First-principles data

## hexagonal beryllium (space group #194)
MACE-MPA-0 (machine-learned potential) results
volume: 8 Å³/atom
expt.: volume = 8.11 Å³/atom (diffraction)

## wurtzite indium mononitride (space group #186)
PET-OMat-S (machine-learned potential) results
volume: 16 Å³/atom
expt.: volume = 15.39 Å³/atom (diffraction)

## LuAuSn (space group F-43m)
DFT (LDA) results
volume: 23 Å³/atom
expt.: volume = 23.58 Å³/atom (diffraction)

## fluorite-type PtIn₂
DFT (LDA) results
volume: 21 Å³/atom
expt.: volume = 21.48 Å³/atom (diffraction)

## A15 Ti₃Sb
SevenNet-0 (machine-learned potential) results
volume: 18 Å³/atom
expt.: volume = 17.76 Å³/atom (diffraction)

## tetragonal Al2 P1 Sb1 (space group #115), at p = 4 GPa
PET-OMAD-S+D3(BJ) (machine-learned potential) results
volume: 23 Å³/atom

## L10 NiCu (space group #123)
DFT-PBEsol results
volume: 11 Å³/atom

## TiMoC (space group I41md)
DFT-r2SCAN results
volume: 13 Å³/atom